First-principles data

formula; space group; functional; remark; result; experimental value
Y2Rh3Si; R-3m; PET-OMat-S (machine-learned potential); -; "Hill shear modulus 55.01 GPa; E_VRH 145.6 GPa; elastic constant C11 232.9 GPa; elastic constant C12 75.10 GPa; elastic constant C13 90.08 GPa; elastic constant C33 265.2 GPa"; -
zinc gallate; Imma; PET-OMat-S (machine-learned potential); -; "Hill shear modulus 78.48 GPa; E_VRH 204.1 GPa; isotropic Poisson ratio (VRH) 0.300; speed of sound (longitudinal, polycrystalline) 6.808 km/s; S-wave velocity of the polycrystalline material 3.636 km/s; Debye temperature (elastic) 548.0 K"; ZnGa2O4 (Fd-3m): Young's modulus 227 GPa (polycrystal)
AlMoTaTi3; I4/mmm; EAM (force field); doubtful: it relaxed to a cell whose proportions differ from the given one's by over 8%; "Hill shear modulus 46.30 GPa; E_VRH 123.5 GPa; elastic constant C11 207.6 GPa; elastic constant C12 64.98 GPa; elastic constant C13 110.1 GPa; elastic constant C33 137.4 GPa"; -
Pd2W; Immm; PET-OMAD-S (machine-learned potential); -; "Hill shear modulus 114.1 GPa; E_VRH 297.0 GPa; isotropic Poisson ratio (VRH) 0.301; speed of sound (longitudinal, polycrystalline) 5.169 km/s; S-wave velocity of the polycrystalline material 2.755 km/s; Debye temperature (elastic) 374.9 K"; -
SnCo4Mn3; I4/mmm; PET-OMat-S (machine-learned potential); -; "Hill shear modulus 88.57 GPa; E_VRH 230.3 GPa; elastic constant C11 324.9 GPa; elastic constant C12 92.29 GPa; elastic constant C13 154.9 GPa; elastic constant C33 275.9 GPa"; -
ZnCd2CaTe4; I-4; PET-MAD-S 1.6 (machine-learned potential); -; "Hill shear modulus 11.17 GPa; E_VRH 30.52 GPa; elastic constant C11 46.36 GPa; elastic constant C12 33.12 GPa; elastic constant C13 33.58 GPa; elastic constant C33 49.89 GPa"; -
tin dioxide; Fddd; GGA-PBEsol; -; "Hill shear modulus 50.01 GPa; E_VRH 135.2 GPa; elastic constant C11 292.0 GPa; elastic constant C12 71.74 GPa; elastic constant C13 113.3 GPa; elastic constant C33 199.3 GPa"; SnO2 (P42/mnm): shear modulus 98 GPa (polycrystal, 293 K), Young's modulus 236 GPa (298 K)
SnCuPdZr; F-43m; PET-MAD-S 1.6 (machine-learned potential); -; "Hill shear modulus 34.19 GPa; E_VRH 94.49 GPa; elastic constant C11 155.1 GPa; elastic constant C12 122.6 GPa; elastic constant C44 55.94 GPa; isotropic Poisson ratio (VRH) 0.382"; -
AgPdSr2P2; P-6m2; PET-OMat-S (machine-learned potential); -; "Hill shear modulus 28.67 GPa; E_VRH 74.56 GPa; elastic constant C11 122.4 GPa; elastic constant C12 66.43 GPa; elastic constant C13 33.03 GPa; elastic constant C33 78.32 GPa"; -
TiZrHf2N4; P4mm; PET-OMat-S (machine-learned potential); -; "Hill shear modulus 139.0 GPa; E_VRH 351.3 GPa; elastic constant C11 436.8 GPa; elastic constant C12 203.0 GPa; elastic constant C13 114.2 GPa; elastic constant C33 495.5 GPa"; -
Y3La; Pm-3m; PET-OMAD-S (machine-learned potential); -; "Hill shear modulus 14.60 GPa; E_VRH 38.09 GPa; highest Gamma-point phonon wavenumber of the calculated cell 115.7 cm^-1; mixing enthalpy (reference states: La and Y, both in space group Fm-3m) 86.65 meV per atom; isotropic Poisson ratio (VRH) 0.305; speed of sound (longitudinal, polycrystalline) 3.139 km/s"; -
SnAg2BeSe4; I-4; PET-MAD-S 1.6 (machine-learned potential); -; "Hill shear modulus 17.82 GPa; E_VRH 47.97 GPa; elastic constant C11 70.80 GPa; elastic constant C12 46.05 GPa; elastic constant C13 43.62 GPa; elastic constant C33 60.74 GPa"; -
TlMgO6Br; P312; HSE06; -; "Hill shear modulus 49.01 GPa; E_VRH 131.3 GPa; elastic constant C11 252.9 GPa; elastic constant C12 112.5 GPa; elastic constant C13 78.26 GPa; elastic constant C33 200.3 GPa"; -
CdAg2SiSe4; I-42m; GGA-PBEsol; -; "Hill shear modulus 15.46 GPa; E_VRH 42.61 GPa; elastic constant C11 71.14 GPa; elastic constant C12 51.85 GPa; elastic constant C13 51.65 GPa"; -
AlIn6As6Sb; R3m; r²SCAN; -; "Hill shear modulus 28.25 GPa; E_VRH 72.66 GPa; elastic constant C11 98.96 GPa; elastic constant C12 38.25 GPa; elastic constant C13 31.41 GPa; elastic constant C33 109.4 GPa"; -
Cu2GaAlTe4; I-4; PET-OMAD-S+D3(BJ) (machine-learned potential); -; "Hill shear modulus 21.86 GPa; E_VRH 58.52 GPa; elastic constant C11 77.74 GPa; elastic constant C12 51.92 GPa; elastic constant C13 51.69 GPa; elastic constant C33 77.23 GPa"; -